Q: What does EV93 give for CrS2 (chromium disulfide) in No. 42?
A: The theoretical lowest direct band-gap energy E_dir is 0.948 eV.

Task: estimate the DD-RSH-CAM result for RbMgAuTe2 in No. 119 (cell parameters taken from RbMgAgTe2).
Answer: theoretical lowest direct band-gap energy E_dir 2.005 eV

Q: What does PBEsol+D3(BJ) give for C10F8 in P21/c?
A: The theoretical lowest direct band-gap energy E_dir is 2.975 eV.

Task: estimate the DD-r²SCANH result for C4H21NO6 in P21/m.
Answer: theoretical lowest direct band-gap energy E_dir 8.824 eV

Task: estimate the rVV10 result for CH3Cl3Sn in No. 62.
Answer: theoretical lowest direct band-gap energy E_dir 3.253 eV

Q: What does evGW0@PBEsol give for GaAl4AsSb4 in No. 44?
A: The theoretical lowest direct band-gap energy E_dir is 1.350 eV.

Task: estimate the HSE06 hybrid DFT result for Ba2CdSe2F2 in No. 115.
Answer: theoretical lowest direct band-gap energy E_dir 2.894 eV and median photon energy hν for optical transitions 6.702 eV

Q: What does QSGW give for alpha-germanium monoselenide in No. 62 (uniaxial [010] strain of +1.5%)?
A: The theoretical lowest direct band-gap energy E_dir is 1.554 eV.
When unstrained GeSe (Pnma) is measured, the smallest direct gap is 1.15 eV (single crystal, room-temperature absorption).

Task: estimate the HSE06 hybrid DFT result for Sr3PbS4 in P4/mmm.
Answer: theoretical lowest direct band-gap energy E_dir 1.872 eV

Q: What does DFT (PBEsol) give for YSc2In2N5 in R3m (+2.25% uniaxial strain along [0001], other dimensions held)?
A: The theoretical lowest direct band-gap energy E_dir is 1.558 eV.

Q: What does r²SCAN+D3(BJ) give for AgC6F5 in Cmcm (+3.38% shear strain between [001] and [100]) (remark: doubtful: the k-points may have missed a band edge, or a crossing of bands)?
A: The theoretical lowest direct band-gap energy E_dir is 3.688 eV.

Task: estimate the BLYP result for 15R-silicon carbide in No. 160 (+2.25% [11-20]/[1-100] shear strain).
Answer: theoretical lowest direct band-gap energy E_dir 3.494 eV
When unstrained SiC (cubic, F-43m) is measured, the smallest direct gap is 6.0 eV (300 K).

Q: What does HSEsol give for MgGeF6 (magnesium hexafluorogermanate) in No. 163?
A: The theoretical lowest direct band-gap energy E_dir is 8.403 eV and the median photon energy hν for optical transitions is 17.83 eV.

Q: What does r2SCAN meta-GGA give for Au2HgSnSSe3 in No. 8 (cell parameters taken from Ag2HgSnSSe3)?
A: The theoretical lowest direct band-gap energy E_dir is 0.536 eV.

Q: What does HSE06+D3 give for C4H12Si in Pnma (at 6 GPa)?
A: The theoretical lowest direct band-gap energy E_dir is 8.016 eV.

Q: What does HSE06 hybrid DFT give for CsNa2TaSe4 in No. 121?
A: The theoretical lowest direct band-gap energy E_dir is 2.938 eV and the hole eff. mass (directional harmonic avg.) is 1.199 m₀.